{"compound": "rock-salt HoSb", "method": "LDA", "DOS within ~0.2 eV of E_F [states/eV per atom]": 7.067, "average electron speed at the Fermi level [10⁵ m/s]": 0.286, "near-E_F spin polarization [%]": -97.90, "maximum local spin moment [μB]": 3.860, "lab value": "ordered moment = 9.3 μB (powder, for Ho, neutron diffraction)"}
{"compound": "cubic AgBaLaTeO6", "space_group": "#216", "method": "r2SCAN", "remark": "doubtful", "directionally averaged hole effective mass (harmonic mean) [m0]": 0.768}
{"compound": "monoclinic SnPtS4", "space_group": "#10", "system": "(001)-plane biaxial strain: -2.25%", "method": "LDA", "V/N [Å³/atom]": 18.5}
{"compound": "monoclinic Mo4S3Se4Te", "space_group": "#8", "method": "LDA", "remark": "doubtful", "CBM effective mass [m0]": 0.64}
{"compound": "GeSb2SeTe3", "system": "sheet", "method": "HSE06@PBE", "remark": "doubtful", "valence band maximum below the vacuum level [eV]": 4.74}
{"compound": "tetragonal Hg6ZnS7", "space_group": "#119", "method": "MACE-MPA-0 (machine-learned potential)", "V/N [Å³/atom]": 26.0}
{"compound": "orthorhombic GaAl4Sb5", "space_group": "#44", "system": "-1% axial strain in the [010] direction", "method": "PBEsol", "unit cell dimension a [angstrom]": 4.362, "lattice parameter b [angstrom]": 21.56, "c lattice constant [angstrom]": 6.180, "crystallographic density D_x [g/cm3]": 4.495, "nearest-neighbor distance averaged over all atoms [angstrom]": 2.656, "shortest Al nearest-neighbour distance [angstrom]": 2.662}
{"compound": "orthorhombic Nb3VO8", "space_group": "#65", "system": "-1.2% axial strain in the [001] direction", "method": "PBEsol", "magnetic moment [μB per atom]": 0.25}
{"compound": "WZ AlAs", "system": "constrained to the GaAs lattice", "method": "GFN1-xTB (tight binding)", "lowest optical phonon frequency at Γ (imaginary shown as negative) [cm-1]": 55.38}
{"compound": "hexagonal RuCo5Cu", "space_group": "#187", "method": "SevenNet-l3i5 (machine-learned potential)", "G_H [GPa]": 71.30, "VRH Young's modulus [GPa]": 190.9, "C11 [GPa]": 301.8, "C12 [GPa]": 181.2, "C13 [GPa]": 120.8, "C33 [GPa]": 328.7}
{"compound": "tetragonal LuMn4Al8", "space_group": "#139", "method": "PBEsol", "crystallographic density D_x [g/cm3]": 5.526, "nearest-neighbor distance averaged over all atoms [angstrom]": 2.550, "unit cell dimension a [angstrom]": 8.674, "c lattice constant [angstrom]": 4.877, "mean Lu-site bond distance (CN = 20) [angstrom]": 3.142}
{"compound": "cubic ZnO", "space_group": "#216", "method": "r2SCAN", "crystallographic density D_x [g/cm3]": 5.692, "nearest-neighbor distance averaged over all atoms [angstrom]": 1.976, "unit cell dimension a [angstrom]": 4.562, "mean O-site bond distance (CN = 4) [angstrom]": 1.976, "lab value": "a = 4.47 Å (zinc-blende); ZnO (zincite, P63mc): density = 5.6 g/cm³"}
{"compound": "Al3Sb2As", "space_group": "I-4m2", "method": "LDA", "V/N [Å³/atom]": 26.3}
{"compound": "Ru5Rh3", "space_group": "Im-3m", "method": "PBEsol", "crystallographic density D_x [g/cm3]": 12.23, "nearest-neighbor distance averaged over all atoms [angstrom]": 2.618, "unit cell dimension a [angstrom]": 6.046, "mean Rh-site bond distance (CN = 8) [angstrom]": 2.618}
{"compound": "tetragonal Fe3Ni4Pt", "space_group": "#139", "method": "PBEsol", "magnetic moment [μB per atom]": 1.37}
{"compound": "orthorhombic Ti2Cl3I3", "space_group": "#38", "method": "HSE03", "magnetic moment [μB per atom]": 0.00}
{"compound": "SnGeO2", "space_group": "Cmc21", "method": "GW (G0W0@PBE)", "calculated bandgap [eV]": 2.00}
{"compound": "hexagonal AlPO4", "space_group": "#186", "system": "(0001)-plane biaxial strain: -1.2%", "method": "HSE06@PBE", "calculated minimum vertical band gap [eV]": 7.074}
{"compound": "orthorhombic WTiO4", "space_group": "#31", "method": "MS2", "DOS within ~0.4 eV of E_F [states/eV per atom]": 0.381}
{"compound": "monoclinic HfTiS4", "space_group": "#7", "method": "SCAN", "remark": "doubtful: it includes the strain energy of another functional's geometry", "ΔH_f [eV per atom]": -1.52}
{"compound": "fcc Pt", "system": "(111)-plane biaxial strain: +1.2%", "method": "MEAM (force field)", "E(ε) − E(0) [meV/atom]": 4.361, "half-trace of the in-plane stress tensor (compression negative) [GPa]": 3.768}
{"compound": "Sn2ZrTiO6", "space_group": "Pmm2", "system": "+3% uniaxial strain along [001], other dimensions held", "method": "MACE-MPA-0 (machine-learned potential)", "E(ε) − E(0) [meV/atom]": 1.818, "uniaxial stress σ (positive in tension) [GPa]": 1.287}
{"compound": "2H-SiC", "space_group": "P63mc", "system": "-1% biaxial strain in the (11-20) plane", "method": "PBEsol", "remark": "without LO-TO splitting", "highest optical phonon frequency at Γ [cm-1]": 847, "lab value": "unstrained SiC (3-layer polytype, F-43m): highest zone-centre phonon = 795 cm⁻¹ (Raman)"}
{"compound": "tetragonal PdNi3Si8", "space_group": "#123", "method": "PBEsol", "DOS within ~0.4 eV of E_F [states/eV per atom]": 0.310}